{"compound": "2H-tungsten disulphide", "space_group": "#194", "system": "uniaxial strain ε = +1.5% along [11-20]", "method": "r²SCAN+rVV10", "calculated band-gap energy [eV]": 1.12, "measured": "unstrained WS2 (2H, P63/mmc): band gap 1.35 eV"}
{"compound": "orthorhombic CrB₄ (chromium tetraboride)", "space_group": "#71", "system": "+1.6% equibiaxial strain in (001)", "method": "HSE06 hybrid DFT", "calculated band-gap energy [eV]": 0.00}
{"compound": "tetragonal TaIn₂", "space_group": "#123", "method": "r2SCAN meta-GGA", "calculated band-gap energy [eV]": 0.00}
{"compound": "tetragonal ZnSc₂SnN₄", "space_group": "#82", "system": "using the ZnAl₂SnN₄ cell parameters", "method": "HISS", "calculated band-gap energy [eV]": 4.38}
{"compound": "tetragonal CdSc₃Ag₂", "space_group": "#123", "method": "DFT (PBEsol)", "calculated band-gap energy [eV]": 0.00}
{"compound": "orthorhombic Ge₇C", "space_group": "#38", "system": "-0.8% equibiaxial strain in (001)", "method": "DFT-LDA", "calculated band-gap energy [eV]": 0.00}
{"compound": "monoclinic BaHfAs₂O₈", "space_group": "#12", "system": "using the BaHfP₂O₈ cell parameters", "method": "r2SCAN meta-GGA", "remark": "doubtful: two programs disagree under PBEsol", "calculated band-gap energy [eV]": 5.00}
{"compound": "orthorhombic Al₂ZrO₅", "space_group": "#63", "system": "-1% equibiaxial strain in (001)", "method": "sX-LDA", "calculated band-gap energy [eV]": 6.33}
{"compound": "rhombohedral BeZn₄S₄Te", "space_group": "#160", "system": "under uniaxial strain of -3.6% in the [11-20] direction, other dimensions fixed", "method": "HSE06 hybrid DFT", "calculated band-gap energy [eV]": 0.95}
{"compound": "hexagonal V₂Ru₃Ir₃", "space_group": "#187", "method": "HSE12s", "calculated band-gap energy [eV]": 0.00}
{"compound": "orthorhombic tin monoselenide", "space_group": "#62", "system": "shear strain of +6.75% between the [010] and [100] directions", "method": "rVV10", "calculated band-gap energy [eV]": 0.56, "measured": "unstrained SnSe (orthorhombic layered (GeS type), Pnma): band gap 0.8 eV (single crystal, 300 K, optical reflectance)"}
{"compound": "tetragonal LiCa₂PSe", "space_group": "#123", "system": "-3% equibiaxial strain in (001)", "method": "evGW0@r²SCAN", "calculated band-gap energy [eV]": 2.82}
{"compound": "hexagonal Ga₄Se₃S", "space_group": "#186", "system": "+2.4% equibiaxial strain in (0001)", "method": "r²SCAN+D3(BJ)", "calculated band-gap energy [eV]": 1.03}
{"compound": "orthorhombic Ag₂CdHfSe₂Te₂", "space_group": "#42", "method": "r2SCAN meta-GGA", "calculated band-gap energy [eV]": 0.95}
{"compound": "orthorhombic BaPdPt₂O₆", "space_group": "#65", "method": "DFT (PBEsol)", "calculated band-gap energy [eV]": 0.00}
{"compound": "Sn3S2Se4", "space_group": "P-3m1", "system": "+1.5% biaxial strain in the (0001) plane", "method": "HSE12s", "calculated band-gap energy [eV]": 1.51}
{"compound": "orthorhombic NbPt₂Cu", "space_group": "#47", "system": "using the WPt₂Cu cell parameters", "method": "HSE06 hybrid DFT", "calculated band-gap energy [eV]": 0.00}
{"compound": "tetragonal CaPb₂SnTe₄", "space_group": "#123", "system": "-1.2% equibiaxial strain in (001)", "method": "DFT-LDA", "calculated band-gap energy [eV]": 0.43}
{"compound": "tetragonal AgCuTl₂S₄", "space_group": "#121", "method": "HISS", "calculated band-gap energy [eV]": 0.69}
{"compound": "Ga3In2P4Sb", "space_group": "Imm2", "method": "HSE12s", "calculated band-gap energy [eV]": 0.77}
{"compound": "orthorhombic ScBiO₄", "space_group": "#65", "method": "DFT (PBEsol)", "calculated band-gap energy [eV]": 0.16}
{"compound": "cubic PdCd", "space_group": "#221", "system": "using the PdIn cell parameters", "method": "HSE06 hybrid DFT", "calculated band-gap energy [eV]": 0.00}
{"compound": "rhombohedral Hf₃Ta₃Sn₂", "space_group": "#155", "method": "DFT (PBEsol)", "calculated band-gap energy [eV]": 0.00}
{"compound": "rhombohedral YSbO₃", "space_group": "#160", "method": "WC", "calculated band-gap energy [eV]": 3.08}
{"compound": "orthorhombic SnCl₃Br", "space_group": "#31", "method": "B3LYP", "calculated band-gap energy [eV]": 4.41}
{"compound": "orthorhombic TaTiGe₂Si₂", "space_group": "#38", "method": "HSE06 hybrid DFT", "calculated band-gap energy [eV]": 0.00}
{"compound": "cubic PdAlSb", "space_group": "#216", "method": "HSE06 hybrid DFT", "calculated band-gap energy [eV]": 0.00}
{"compound": "Nb2SiSb3", "space_group": "P-4m2", "method": "HSE06 hybrid DFT", "calculated band-gap energy [eV]": 0.00}
{"compound": "trigonal CdHgZn₂Se₄", "space_group": "#156", "method": "TASK", "calculated band-gap energy [eV]": 1.35}
{"compound": "orthorhombic La₄RuCu", "space_group": "#65", "method": "HSEsol", "calculated band-gap energy [eV]": 0.00}
{"compound": "hexagonal WSe₂ (tungsten diselenide)", "space_group": "#186", "method": "GFN1-xTB (tight binding)", "remark": "doubtful: it relaxed to a cell whose proportions differ from the given one's by over 8%", "calculated band-gap energy [eV]": 1.34, "measured": "WSe2 (2H, P63/mmc): band gap 1.3 eV (time-resolved ARPES)"}
{"compound": "rhombohedral RbZn₂BO₃Cl₂", "space_group": "#155", "system": "at p = 3 GPa", "method": "PBEsol+D3(BJ)", "calculated band-gap energy [eV]": 3.97, "measured": "RbZn2BO3Cl2 (R32) at ambient pressure: optical gap 6.25 eV (UV absorption edge)"}